Cd2Sn2SeS3 in I4/mmm | PBEsol | ΔHf -0.46 eV atom⁻¹
CdZn3SSe3 in No. 8 | PBEsol | ΔHf -0.66 eV atom⁻¹
AuAgC4P4 in No. 13 | PBEsol | ΔHf 1.29 eV atom⁻¹
MgAl2SiO6 in No. 148 | MACE-MPA-0 (machine-learned potential) | ΔHf -2.93 eV atom⁻¹
magnesium cadmium cobalt oxide (Mg2CdCo4O7) in No. 160 | r2SCAN | ΔHf -1.61 eV atom⁻¹
Cd2ZnS2Te in P3m1 | PET-OMat-S (machine-learned potential) | ΔHf -0.53 eV atom⁻¹
thallium copper selenide (TlCuSe) in No. 194 | HSE06 (remark: doubtful: it includes the strain energy of another functional's geometry) | ΔHf -0.36 eV atom⁻¹; vs lab value: TlCuSe (P4/nmm): formation enthalpy -81.37 kJ/mol (298 K, EMF)
MnFe2Al intermetallic in No. 216 | SevenNet-0 (machine-learned potential) (remark: not the ground state) | ΔHf -0.17 eV atom⁻¹
RbGeO in No. 139 | r2SCAN | ΔHf -0.92 eV atom⁻¹
Sr2PdLiAs2 in P-6m2 | PET-MAD-S 1.6 (machine-learned potential) | ΔHf -1.13 eV atom⁻¹
tetradymite-type Bi2SeTe2 | rVV10 | ΔHf -0.30 eV atom⁻¹; vs lab value: formation enthalpy -101.6 kJ/mol (powder, 298 K, EMF of concentration cells)
Sn3GeSi10 in No. 160 | MS2 (remark: doubtful: it includes the strain energy of another functional's geometry) | ΔHf 0.14 eV atom⁻¹
Cu2ZnSnSeTe3 in No. 40 | PBEsol | ΔHf -0.21 eV atom⁻¹
iron nickel sulfide (Fe3NiS6) in No. 148 | N12 (remark: doubtful) | ΔHf -0.34 eV atom⁻¹
AgCu4NiAl2 intermetallic in No. 6 | LDA (remark: doubtful: it includes the strain energy of another functional's geometry) | ΔHf -0.19 eV atom⁻¹
cesium rhodium oxide (Cs3RhO4) in No. 139 | SCAN (remark: doubtful: it includes the strain energy of another functional's geometry) | ΔHf -1.20 eV atom⁻¹